DFT results

Compound  Symmetry  Case  observed  Theory  Remark  Result
Ag3NO3Se  R3c  Au dopant on an Ag site (Au_Ag), substitution level 1/12  -  DD-r2SCANH  -  computed widest gap near the Fermi level 2.340 eV; computed gap between filled and empty levels 2.340 eV
MgAg2SnSe4  I-4  Bi dopant on a Sn site (Bi_Sn), substitution level 1/4  -  HSE06  -  computed widest gap near the Fermi level 0.786 eV; computed gap between filled and empty levels 0.000 eV
PdGeS3  -  Fe dopant on a Pd site (Fe_Pd) in a sheet, substitution level 1/4  -  HSE06  doubtful  computed widest gap near the Fermi level 1.335 eV; net spin moment of the cell 2 μB; largest spin moment on one atom 1.992 μB
Mg3Ga2Si3N8  P-4  Ni dopant on a Ga site (Ni_Ga) (site 1 of 2), substitution level 1/4  -  r2SCAN  -  computed widest gap near the Fermi level 1.224 eV; computed gap between filled and empty levels 1.224 eV
β-BiNbO4  -  Pt dopant on a Bi site (Pt_Bi) (7-fold site), x_Pt = 12.5%  undoped BiNbO4 (P-1): band gap 3.36 eV (powder, diffuse reflectance)  DD-RSH-CAM  doubtful  computed widest gap near the Fermi level 2.803 eV
YAgS2  P212121  -  -  TASK  -  computed widest gap near the Fermi level 2.523 eV; computed gap between filled and empty levels 2.523 eV
Cd5HgSSe5  R3  neutral H interstitial, 24-atom cell  -  r2SCANh  -  computed widest gap near the Fermi level 0.823 eV; computed gap between filled and empty levels 0.000 eV
BaAs2  Pc  P dopant on an As site (P_As) (site 4 of 6), substitution level 1/24  -  HSE06  -  computed widest gap near the Fermi level 0.950 eV; computed gap between filled and empty levels 0.950 eV
GeSi13  Cm  As dopant on a Si site (As_Si) (site 7 of 7), substitution level 1/65  -  GFN1-xTB (tight binding)  -  computed widest gap near the Fermi level 0.393 eV; computed gap between filled and empty levels 0.000 eV
SrAg2SnS3Se  P1  neutral Ag-site vacancy (V_Ag) (site 2 of 2), cell size N_atoms = 32  -  HSE06  -  computed widest gap near the Fermi level 1.141 eV; computed gap between filled and empty levels 0.000 eV
Ba2CN2Br2  C2/m  neutral Ba-site vacancy (V_Ba), cell size N_atoms = 28  -  HSE06  -  computed widest gap near the Fermi level 3.984 eV; computed gap between filled and empty levels 0.581 eV; net spin moment of the cell 2 μB; largest spin moment on one atom 0.411 μB
defect chalcopyrite MnGa2Se4  -  Ag dopant on a Mn site (Ag_Mn), substitution level 1/5  MnGa2Se4 (I-4): optical gap 2.5 eV (at 298 K, from a Tauc plot of absorption, on a single crystal)  DSH  -  computed widest gap near the Fermi level 2.060 eV; net spin moment of the cell 19 μB; largest spin moment on one atom 4.646 μB